First-principles data

wurtzite ZnSe (P63mc); PBE0@PBE; computed band gap 3.2 eV; vs expt.: band gap = 2.83 eV (wurtzite)
CoNi3Ge2Si2 (Pm), +1.5% biaxial strain in the (001) plane; PBEsol; density of states within about 0.2 eV of the Fermi level 0.293 states/eV per atom; energy relative to the unstrained cell 4.851 meV/atom; mean in-plane stress, positive in tension 4.091 GPa
monoclinic ordered GeS0.25Se0.75 (Cc); GLLB-SC; mean electron effective mass 0.26 m_e
trigonal Au3Cu5In8 (P-3m1); r²SCAN (remark: doubtful: it includes the strain energy of another functional's geometry); formation energy -0.1 eV/atom
MgSn2O3, 2D slab, +4% uniaxial strain along the shortest lattice vector, other dimensions fixed; r²SCAN; computed band gap 2.7 eV
tetragonal MgMnSe2 (P-4m2); LDA; mean electron effective mass 1.89 m_e
monoclinic ordered In0.6Ga0.4As (Cm), biaxially strained by -3% in the (100) plane, cell otherwise fixed; SCAN (remark: doubtful: so small a gap may close between the k-points); computed band gap 0.1 eV
Tl5RbCl5Br (Pmmm); GLLB-SC (remark: doubtful); mean electron effective mass 0.43 m_e
InAgS (Cmme); LDA; computed band gap 0.0 eV
orthorhombic Ta2O5 (Cmmm), +0.5% biaxial strain parallel to (001); HSE06@PBE; computed smallest direct gap 4.569 eV; vs expt.: unstrained Ta2O5 (Amm2): band gap = 4.0 eV (powder, diffuse reflectance)
tetragonal SnZnO2 (P4/nmm); LDA (remark: doubtful: it includes the strain energy of another functional's geometry); formation energy -1.4 eV/atom
trigonal Sc2Ge2Te5 (P-3m1), uniaxial strain ε = +2% along [1-100]; LDA; computed band gap 0.6 eV
orthorhombic Ag5AuSn2 (Pmm2), cell parameters taken from Ag5CuSn2; revPBE; density of states within about 0.2 eV of the Fermi level 0.287 states/eV per atom
tetragonal ordered In0.2Ga0.8N (I-4); r²SCAN; volume 12 Å³/atom
hexagonal Li6ZnS4 (P6_3mc); r²SCAN; formation energy -1.4 eV/atom
tetragonal NbO2 (I4_1/amd); RPBE; density of states within about 0.2 eV of the Fermi level 0.269 states/eV per atom
orthorhombic PdNiSi2 (Pmm2), uniaxial strain ε = -0.75% along [001]; PET-OMat-S (machine-learned potential) (remark: doubtful); energy relative to the unstrained cell 0.401 meV/atom; uniaxial stress, positive in tension -1.503 GPa
trigonal WMoSe2Te2 (P3m1), uniaxial strain ε = +0.75% along [11-20]; GW (G0W0 from PBE); computed band gap 0.9 eV
rhombohedral PbCdS2 (R-3m), cell parameters taken from PbHgS2; PBEsol; mean distance to the nearest neighbour 2.794 Å; mean distance from the Cd site to its 6 nearest neighbours 2.745 Å
Pb5S3Te2 (R-3m), +1.6% biaxial strain in the (0001) plane, other dimensions held; PBE; energy relative to the unstrained cell 4.890 meV/atom; mean in-plane stress, positive in tension 1.577 GPa
trigonal MnHgSSe (P3m1); PBEsol; volume 25 Å³/atom
orthorhombic ordered Si0.25Ge0.75O2 (Immm), -1% biaxial strain parallel to (001); LDA (remark: doubtful); hole mass (harmonic mean over directions) 1.239 m_e
zinc-blende Sn0.5Ge0.5; CHGNet 0.3.0 (machine-learned potential); volume 30 Å³/atom
orthorhombic PbTiO4 (Cmmm), +2.4% biaxial strain parallel to (001); HSE06; computed band gap 2.2 eV
monoclinic AuGaCl4 (C2/m), pressurized to 3 GPa; PBE+D3; computed smallest direct gap 2.558 eV
rhombohedral ordered In0.5Ga0.5S (R3m); PBE+D3; formation energy -0.6 eV/atom
monoclinic Ag3VO4, -2.25% biaxial strain parallel to (001); PBEsol (remark: doubtful); static dielectric constant 12; vs expt.: unstrained Ag3VO4 (C2/c): static permittivity = 13 (polycrystal, 92% dense, 298 K, AC impedance spectroscopy)
hexagonal Li3N (P6/mmm), +1% biaxial strain parallel to (0001); TASK; computed smallest direct gap 2.067 eV
monoclinic TiV2NbO8 (Pm); HSE06; net magnetic moment 0.2 μB/atom
monoclinic ordered Sc0.5In0.5N (Cm); PBEsol (remark: doubtful: it includes the strain energy of another functional's geometry); formation energy -0.9 eV/atom
tetragonal MoTiB2 (I4_1md); LDA; density of states within about 0.2 eV of the Fermi level 0.245 states/eV per atom
RbMgBi (P4/nmm); revTPSS; formation energy -0.5 eV/atom